DD-RSH-CAM run on PtSeO4 (Cmcm) finished: computed smallest direct gap = 2.140 eV
r²SCAN run on HfMn2Ni9 (P4/mmm), uniaxial strain ε = -1.5% along [100] finished: lattice constant c = 10.82 Å, density = 9.704 g/cm³, mean distance to the nearest neighbour = 2.501 Å, shortest distance from Hf to its first shell of neighbours = 2.542 Å, longest distance from Hf to its first shell of neighbours = 2.630 Å, mean transverse strain = 0.554 %
r²SCAN run on Gd2Cu2S5 (P4_2/m) finished: volume = 20.5 Å³ per atom
r²SCAN run on Sc4PtCu2Ga (R-3m) finished: density of states within about 0.2 eV of the Fermi level = 0.653 states/eV per atom, shear modulus (Hill average) = 46.39 GPa, Young's modulus (Hill average) = 121.4 GPa, elastic constant C11 = 173.9 GPa, elastic constant C12 = 78.84 GPa, elastic constant C13 = 63.11 GPa
DD-r2SCANH run on ordered Sc0.25Al0.5Ga0.25N (Cmmm) finished: computed band gap = 3.72 eV
r²SCAN run on Sr2MgH6 (P-3m1), under uniaxial strain of +2% in the [11-20] direction, other dimensions fixed (remark: doubtful) finished: hole mass (harmonic mean over directions) = 0.554 m_e
HSE run on Cd4OS3 (Pmn2_1), uniaxial strain ε = -3% along [100] finished: volume = 22.8 Å³ per atom
MACE-MPA-0 (machine-learned potential) run on VNi3Si2 (P-6m2) finished: formation energy = -0.32 eV per atom
GGA-PBEsol run on PbSi8C (R3m) finished: formation energy = 0.37 eV per atom
r²SCAN run on Cs2CuTlF6 (Fm-3m) finished: largest spin moment on one atom = 1.093 μB
r²SCAN run on Na2MgTiS4 (I-42m) finished: bulk modulus = 34 GPa
PET-OMAD-S+D3(BJ) (machine-learned potential) run on beta-beryllium monoxide, -1% (001) biaxial strain finished: volume = 6.9 Å³ per atom; vs measured: unstrained BeO (P42/mnm): volume = 6.97 Å³/atom (diffraction)